DFT results

Q: What does PBEsol give for TaPt$_2$Ni in No. 119?
A: The average DOS within approximately ±0.2 eV of the Fermi level is 0.384 states/eV per atom, the average v$_F$ is 4.766 10⁵ m/s, the Voigt–Reuss–Hill shear modulus is 110.0 GPa, the E$_{VRH}$ is 291.5 GPa, the relative total energy (Pmmn phase taken as zero) is 65.56 meV atom⁻¹ and the Poisson's ratio (Voigt–Reuss–Hill average) is 0.324.

Task: estimate the MS1 result for Ni$_2$Ge in No. 129.
Answer: average DOS within approximately ±0.2 eV of the Fermi level 0.277 states/eV per atom

Task: estimate the WC result for LiCu$_8$ in No. 139.
Answer: average DOS within approximately ±0.2 eV of the Fermi level 0.288 states/eV per atom

Q: What does r2SCAN give for Ta$_4$Mo$_3$ in No. 191?
A: The average DOS within approximately ±0.2 eV of the Fermi level is 0.880 states/eV per atom, the Voigt–Reuss–Hill shear modulus is 61.29 GPa, the E$_{VRH}$ is 168.6 GPa, the elastic stiffness c11 is 338.1 GPa, the elastic stiffness c12 is 205.6 GPa and the elastic stiffness c13 is 148.4 GPa.

In experiments on Co4N (Pm-3m), the ordered moment is 1.48 μB (film, for Co, 300 K, XMCD).
Task: estimate the MS-PBEl result for antiperovskite Co$_4$N.
Answer: average DOS within approximately ±0.2 eV of the Fermi level 0.993 states/eV per atom, degree of spin polarisation around E$_F$ -77.44 % and max. atomic spin moment m$_s$ 2.027 μB

Q: What does PBEsol give for AuAg$_2$Bi$_4$ in No. 12?
A: The average DOS within approximately ±0.2 eV of the Fermi level is 0.397 states/eV per atom, the Voigt–Reuss–Hill shear modulus is 13.74 GPa, the E$_{VRH}$ is 38.75 GPa, the Poisson's ratio (Voigt–Reuss–Hill average) is 0.410, the polycrystalline P-wave velocity is 2.779 km/s and the transverse sound velocity v$_t$ of the polycrystalline aggregate is 1.087 km/s.

Q: What does rVV10 give for RhCuAl$_4$ in No. 12?
A: The average DOS within approximately ±0.2 eV of the Fermi level is 0.307 states/eV per atom.

Q: What does HSE06 give for Ru$_2$Ni$_4$CoCu in No. 21?
A: The average DOS within approximately ±0.2 eV of the Fermi level is 0.539 states/eV per atom.